Simulation summary

When lithium chromium telluride (LiCrTe2) in P-3m1, #164 is calculated with DFT-PBEsol, the cell volume per atom is 22.2 Å^3/atom.
We ran hybrid DFT (HSE06) on WCr10 in C2/m (+0.5% biaxial strain in the (010) plane) and found that its cell volume per atom is 11.7 Å^3/atom.
We ran hybrid DFT (HSE06) on aluminum telluride (Al5Te6) in C2/m, #12 and found that its cell volume per atom is 25.7 Å^3/atom.
We ran PET-OMat-S (machine-learned potential) on ordered NbMo0.5W0.5PtAl5 in Fmm2, #42 (at 2.5 GPa) and found that its cell volume per atom is 15.3 Å^3/atom.
When manganese phosphide (Mn3P) in I-4, #82 is calculated with DFT (r2SCAN) (remark: doubtful), the cell volume per atom is 12.9 Å^3/atom. As measured, it has a volume of 12.13 Å³/atom (diffraction).
When MgCa2AsN in P4/mmm, #123 is calculated with optB86b-vdW, the cell volume per atom is 19.1 Å^3/atom.
We ran SevenNet-0 (machine-learned potential) on zinc copper aluminum oxide (ZnCuAl4O8) in F-43m, #216 (at 4 GPa) and found that its cell volume per atom is 9.6 Å^3/atom.
We ran HSE06+D3(BJ) on C3H6N6O5 in P2_1/c, #14 (at 6 GPa) and found that its cell volume per atom is 8.0 Å^3/atom. In the lab, C3H6N6O5 (P21/c) at ambient pressure shows a volume of 9.64 Å³/atom (173 K, diffraction).
We ran MACE-MPA-0+D3(BJ) (machine-learned potential) on Al5P2AsSb2 in Imm2 and found that its cell volume per atom is 23.7 Å^3/atom.
When C6H6In2F2Se4 in P-1, #2 (at 1 GPa) is calculated with r2SCAN+D3(BJ), the cell volume per atom is 15.4 Å^3/atom.
When intermetallic Ta2Co in I4/mcm, #140 (-1% biaxial strain in the (110) plane) is calculated with DFT (r2SCAN), the cell volume per atom is 15.2 Å^3/atom. Experimentally, unstrained Ta2Co (I4/mcm) has a volume of 15.49 Å³/atom (diffraction).
We ran DFT-PBEsol on InAl2P2Bi in Imm2, #44 and found that its cell volume per atom is 25.3 Å^3/atom.
When yttrium monocarbide (YC) in P-6m2, #187 is calculated with SOGGA11, the cell volume per atom is 16.7 Å^3/atom.
We ran hybrid DFT (HSE06) on intermetallic ZrRhGa in P6_3/mmc, #194 and found that its cell volume per atom is 16.3 Å^3/atom.
When indium monobismuthide (InBi) in P4/nmm, #129 (+1% uniaxial strain along [110]) is calculated with r2SCAN-L, the cell volume per atom is 31.8 Å^3/atom. As measured, unstrained InBi (P4/nmm) has a volume of 29.88 Å³/atom (diffraction).
We ran PET-OMat-S (machine-learned potential) on Co2PdPtNi5 in P1 and found that its cell volume per atom is 11.9 Å^3/atom.
We ran MACE-MPA-0 (machine-learned potential) on intermetallic Ta3V2Ni in Cmmm, #65 and found that its cell volume per atom is 15.3 Å^3/atom.
When Sr2TeSeV4O16 in C2/m, #12 (at 4.5 GPa) is calculated with DFT (r2SCAN), the cell volume per atom is 13.7 Å^3/atom.
When strontium metaniobate (SrNb2O6) in P-31m, #162 is calculated with DFT-PBEsol, the cell volume per atom is 14.2 Å^3/atom. Experiment gives SrNb2O6 (P21/c) a volume of 13.18 Å³/atom (diffraction).
When cobalt nickel oxide (CoNi5O8) in F-43m, #216 is calculated with CHGNet 0.3.0 (machine-learned potential), the cell volume per atom is 10.2 Å^3/atom.
When lithium niobate-type FeTiO3 is calculated with DFT (LDA), the cell volume per atom is 9.8 Å^3/atom. In the lab, FeTiO3 (R-3) shows a volume of 10.53 Å³/atom (diffraction).
When intermetallic Au7AgCuSn3 in Imm2, #44 is calculated with DFT-PBEsol, the cell volume per atom is 18.0 Å^3/atom.
When Hf4TeS in Amm2 is calculated with PET-OMAD-S (machine-learned potential), the cell volume per atom is 20.9 Å^3/atom.
We ran SevenNet-0 (machine-learned potential) on CePtPO in P4/nmm and found that its cell volume per atom is 16.8 Å^3/atom.
When indium gallium aluminum arsenide (InGaAlAs3) in P3m1, #156 is calculated with PET-MAD-S 1.6 (machine-learned potential), the cell volume per atom is 24.7 Å^3/atom.
We ran EAM (force field) on intermetallic Fe3CoPdNi in P3m1, #156 and found that its cell volume per atom is 12.0 Å^3/atom.
We ran AM05 on LaAlF6 in Fm-3m (+1% uniaxial strain along [110]) and found that its cell volume per atom is 18.0 Å^3/atom.
We ran DFT-PBEsol on copper gallium telluride (CuGa2Te4) in C2, #5 and found that its cell volume per atom is 28.0 Å^3/atom.
We ran DFT-PBEsol on intermetallic TiNb3Pd12 in P-3m1, #164 and found that its cell volume per atom is 14.9 Å^3/atom.
We ran PET-OMat-S+D3(BJ) (machine-learned potential) on CoHgC4N4Se4 in I-4, #82 (-1.6% biaxial strain in the (001) plane) (remark: doubtful: it relaxed to a cell whose proportions differ from the given one's by over 8%) and found that its cell volume per atom is 21.0 Å^3/atom. Experimentally, unstrained CoHgC4N4Se4 (I-4) has a volume of 21.00 Å³/atom (213 K, diffraction).
We ran DFT (r2SCAN) on titanium nickel antimonide (TiNi6Sb) in P4/mmm, #123 and found that its cell volume per atom is 12.0 Å^3/atom.
We ran EAM (force field) on FeCoPd2 in Pmmm and found that its cell volume per atom is 13.2 Å^3/atom.